Simulation summary

GGA-PBE gives cubic indium scandium oxide InScO₃ (Pm3̄m, No. 221) a Poisson's ratio (Hill average) of 0.360, a longitudinal speed of sound in a polycrystal of 5.838 km/s, a transverse speed of sound in a polycrystal of 2.729 km/s and an elastic Debye temperature of 384.9 K.
GGA-PBE gives cubic strontium tin titanium oxide SrSnTi₂O₆ (Fm3̄m, No. 225) a Poisson's ratio (Hill average) of 0.265, a longitudinal speed of sound in a polycrystal of 7.490 km/s, a transverse speed of sound in a polycrystal of 4.237 km/s and an elastic Debye temperature of 608.0 K.
PBEsol+D3 predicts that spinel zinc gallium oxide (Fd3̄m, No. 227) has a Poisson's ratio (Hill average) of 0.317, a longitudinal speed of sound in a polycrystal of 7.017 km/s, a transverse speed of sound in a polycrystal of 3.630 km/s and an elastic Debye temperature of 554.9 K.
Experimentally, GeO2 (amorphous) has a Poisson's ratio of 0.214 (glass), a transverse speed of sound of 2.21 km/s (290 K) and a Debye temperature of 307 K (from elastic constants, sound velocities). Experimentally, GeO2 (rutile, P42/mnm) has a longitudinal speed of sound of 8.56 km/s (298 K). LDA gives cubic germanium(IV) oxide (Pa3̄, No. 205) a Poisson's ratio (Hill average) of 0.247, a longitudinal speed of sound in a polycrystal of 8.496 km/s, a transverse speed of sound in a polycrystal of 4.924 km/s and an elastic Debye temperature of 792.0 K.
When GaN (F-43m) is measured, the Knoop hardness is 1830 kgf/mm² (zincblende). When GaN (P63mc) is measured, the Poisson's ratio is 0.183 (298 K), the longitudinal speed of sound is 7.8 km/s (from the single-crystal elastic constants) and the transverse speed of sound is 4.44 km/s (from the single-crystal elastic constants). When GaN (wurtzite, P63mc) is measured, the Debye temperature is 600 K. GGA-PBE predicts that zinc-blende gallium mononitride (F4̄3m, No. 216) has a Poisson's ratio (Hill average) of 0.274, a Vickers hardness (empirical estimate) of 14.67 GPa, a longitudinal speed of sound in a polycrystal of 7.395 km/s, a transverse speed of sound in a polycrystal of 4.125 km/s and an elastic Debye temperature of 594.4 K.
PBE+D3(BJ) gives pyrite-type zinc diselenide a Poisson's ratio (Hill average) of 0.298, a longitudinal speed of sound in a polycrystal of 4.252 km/s, a transverse speed of sound in a polycrystal of 2.282 km/s and an elastic Debye temperature of 277.6 K.
GGA-PBEsol predicts that cubic Pt-Au compound Pt₇Au (Fm3̄m, No. 225) has a Poisson's ratio (Hill average) of 0.389, a longitudinal speed of sound in a polycrystal of 4.110 km/s, a transverse speed of sound in a polycrystal of 1.749 km/s and an elastic Debye temperature of 237.3 K.
When BaTiO3 (P4mm) is measured, the Poisson's ratio is 0.3 (ceramic, poled, 5.55 g/cm3), the longitudinal speed of sound is 5.3 km/s (piezoelectric transducer material) and the transverse speed of sound is 3.03 km/s (density 5.5 g/cm3). GGA-PBEsol gives cubic BaTiO3 (Pm-3m) a Poisson's ratio (Hill average) of 0.234, a longitudinal speed of sound in a polycrystal of 7.363 km/s, a transverse speed of sound in a polycrystal of 4.341 km/s and an elastic Debye temperature of 616.5 K.
Experimentally, SrZrO3 (Pnma) at ambient pressure has a Poisson's ratio of 0.25. BLYP gives cubic strontium zirconium trioxide (Pm3̄m, No. 221) (5 GPa) a Poisson's ratio (Hill average) of 0.266, a longitudinal speed of sound in a polycrystal of 7.454 km/s, a transverse speed of sound in a polycrystal of 4.206 km/s and an elastic Debye temperature of 572.2 K.
GGA-PBEsol gives cubic Hf₄CN₃ (Pm3̄m, No. 221) a Poisson's ratio (Hill average) of 0.230, a longitudinal speed of sound in a polycrystal of 6.218 km/s, a transverse speed of sound in a polycrystal of 3.681 km/s and an elastic Debye temperature of 537.2 K.
GGA-PBE predicts that antiperovskite InLa₃C has a Poisson's ratio (Hill average) of 0.233, a longitudinal speed of sound in a polycrystal of 4.096 km/s, a transverse speed of sound in a polycrystal of 2.417 km/s and an elastic Debye temperature of 260.0 K.
GGA-PBE predicts that vacancy-ordered double perovskite cesium hexachlorotungstate(IV) has a Poisson's ratio (Hill average) of 0.295, a longitudinal speed of sound in a polycrystal of 2.558 km/s, a transverse speed of sound in a polycrystal of 1.380 km/s and an elastic Debye temperature of 147.8 K.
GGA-PBEsol gives B2 CuPd a Poisson's ratio (Hill average) of 0.370.
PBE+D3(BJ) predicts that cubic B₄PN₃ (P4̄3m, No. 215) has a Poisson's ratio (Hill average) of 0.134, a Vickers hardness (empirical estimate) of 41.10 GPa, a longitudinal speed of sound in a polycrystal of 13.94 km/s, a transverse speed of sound in a polycrystal of 9.063 km/s and an elastic Debye temperature of 1527 K.
r²SCAN gives Mg3GaAs (Pm-3m) a Poisson's ratio (Hill average) of 0.301, a longitudinal speed of sound in a polycrystal of 4.853 km/s, a transverse speed of sound in a polycrystal of 2.591 km/s and an elastic Debye temperature of 297.0 K.
When BiAu2 (Fd-3m) is measured, the Debye temperature is 153 K (cubic Laves phase, single crystal, calorimetric, low-temperature heat capacity). r²SCAN gives C15 BiAu₂ a Poisson's ratio (Hill average) of 0.409, a longitudinal speed of sound in a polycrystal of 3.021 km/s, a transverse speed of sound in a polycrystal of 1.186 km/s and an elastic Debye temperature of 143.3 K.
Experiment gives CsCl (CsCl structure, Pm-3m) a longitudinal speed of sound of 2.839 km/s (polycrystal, derived from elastic constants and density, VRH average) and a transverse speed of sound of 1.585 km/s (polycrystal, derived from elastic constants and density, VRH average). Experiment gives CsCl (Pm-3m) a Debye temperature of 159 K (from elastic constants). Experiment gives CsCl (cubic, Pm-3m) a Poisson's ratio of 0.27 (293 K, polycrystal average from single-crystal data). GGA-PBEsol predicts that rock-salt CsCl (Fm-3m) has a Poisson's ratio (Hill average) of 0.306, a longitudinal speed of sound in a polycrystal of 2.656 km/s, a transverse speed of sound in a polycrystal of 1.405 km/s and an elastic Debye temperature of 135.7 K.
GGA-PBEsol predicts that B1 scandium monoarsenide has a Poisson's ratio (Hill average) of 0.247, a longitudinal speed of sound in a polycrystal of 5.798 km/s, a transverse speed of sound in a polycrystal of 3.362 km/s and an elastic Debye temperature of 410.1 K.
LDA gives cubic Zn₄SeS₃ (P4̄3m, No. 215) a Poisson's ratio (Hill average) of 0.311, a longitudinal speed of sound in a polycrystal of 5.287 km/s, a transverse speed of sound in a polycrystal of 2.768 km/s and an elastic Debye temperature of 342.8 K.
When InPt3 (Pm-3m) is measured, the Debye temperature is 272 K (Cu3Au type, calorimetric, extrapolated to 0 K). BLYP predicts that L12 InPt₃ has a Poisson's ratio (Hill average) of 0.372, a longitudinal speed of sound in a polycrystal of 3.741 km/s, a transverse speed of sound in a polycrystal of 1.688 km/s and an elastic Debye temperature of 217.4 K.
GGA-PBE gives K8SeS3 (Pm-3m) a Poisson's ratio (Hill average) of 0.276, a longitudinal speed of sound in a polycrystal of 3.990 km/s, a transverse speed of sound in a polycrystal of 2.219 km/s and an elastic Debye temperature of 223.5 K.
GGA-PBE gives cubic GeSnO₃ (Pm3̄m, No. 221) a Poisson's ratio (Hill average) of 0.297, a longitudinal speed of sound in a polycrystal of 6.458 km/s, a transverse speed of sound in a polycrystal of 3.471 km/s and an elastic Debye temperature of 486.5 K.
GGA-PBEsol gives cubic Ru-Pt compound Ru₃Pt (Pm3̄m, No. 221) a Poisson's ratio (Hill average) of 0.242, a longitudinal speed of sound in a polycrystal of 6.380 km/s, a transverse speed of sound in a polycrystal of 3.720 km/s and an elastic Debye temperature of 513.4 K.
Experiment gives ZnO (P63mc) a Poisson's ratio of 0.348 (ceramic, 298 K, 1.8% porosity), a longitudinal speed of sound of 6.4 km/s (300 K), a transverse speed of sound of 2945 m/s (single crystal, thickness shear mode) and a Debye temperature of 415 K. LDA gives cubic zinc monoxide (F4̄3m, No. 216) a Poisson's ratio (Hill average) of 0.384, a longitudinal speed of sound in a polycrystal of 5.996 km/s, a transverse speed of sound in a polycrystal of 2.600 km/s and an elastic Debye temperature of 387.3 K.
LDA gives antiperovskite Sc₃BPb a Poisson's ratio (Hill average) of 0.175, a longitudinal speed of sound in a polycrystal of 5.538 km/s, a transverse speed of sound in a polycrystal of 3.477 km/s and an elastic Debye temperature of 426.5 K.
LDA predicts that rock-salt BaTe (Fm-3m) has a Poisson's ratio (Hill average) of 0.271, a longitudinal speed of sound in a polycrystal of 3.357 km/s, a transverse speed of sound in a polycrystal of 1.882 km/s and an elastic Debye temperature of 181.4 K.
In experiments on CdF2 (Fm-3m), the Poisson's ratio is 0.36 (fluorite, 295 K, Hill average of single-crystal constants, ultrasonic pulse), the longitudinal speed of sound is 4.838 km/s (fluorite, 295 K, Hill average of single-crystal constants, ultrasonic pulse), the transverse speed of sound is 2.274 km/s (fluorite, 295 K, Hill average of single-crystal constants, ultrasonic pulse) and the Debye temperature is 328.5 K (fluorite, calorimetric). GGA-PBE gives fluorite cadmium difluoride a Poisson's ratio (Hill average) of 0.368, a longitudinal speed of sound in a polycrystal of 4.636 km/s, a transverse speed of sound in a polycrystal of 2.116 km/s and an elastic Debye temperature of 296.2 K.
GGA-PBEsol predicts that cubic barium zirconium hafnium oxide Ba₂ZrHfO₆ (Fm3̄m, No. 225) has a Poisson's ratio (Hill average) of 0.244, a longitudinal speed of sound in a polycrystal of 6.474 km/s, a transverse speed of sound in a polycrystal of 3.769 km/s and an elastic Debye temperature of 510.2 K.
GGA-PBE predicts that cubic zirconium niobium chloride ZrNbCl₆ (Fm3̄m, No. 225) has a Poisson's ratio (Hill average) of 0.302, a longitudinal speed of sound in a polycrystal of 5.727 km/s, a transverse speed of sound in a polycrystal of 3.050 km/s and an elastic Debye temperature of 327.2 K.
When NbFeSb (F-43m) is measured, the Debye temperature is 375 K (polycrystal, calorimetric, C/T vs T² fit below 11 K). WC predicts that niobium iron antimonide half-Heusler has a Poisson's ratio (Hill average) of 0.296, a longitudinal speed of sound in a polycrystal of 5.804 km/s, a transverse speed of sound in a polycrystal of 3.123 km/s and an elastic Debye temperature of 403.5 K.
In experiments on GaP (F-43m), the Poisson's ratio is 0.31 (single crystal), the Knoop hardness is 9.45 GPa (25 g load, varies by ±1550 MPa with indenter orientation), the longitudinal speed of sound is 6.32 km/s (298 K), the transverse speed of sound is 3.75 km/s and the Debye temperature is 435 K. PBE+D3 predicts that gallium monophosphide has a Poisson's ratio (Hill average) of 0.250, a Vickers hardness (empirical estimate) of 7.452 GPa, a longitudinal speed of sound in a polycrystal of 6.091 km/s, a transverse speed of sound in a polycrystal of 3.515 km/s and an elastic Debye temperature of 421.6 K.
GGA-PBEsol predicts that cubic barium osmium gallium oxide Ba₂OsGaO₆ (Fm3̄m, No. 225) (remark: not the ground state) has a Poisson's ratio (Hill average) of 0.281, a longitudinal speed of sound in a polycrystal of 5.872 km/s, a transverse speed of sound in a polycrystal of 3.239 km/s and an elastic Debye temperature of 461.6 K.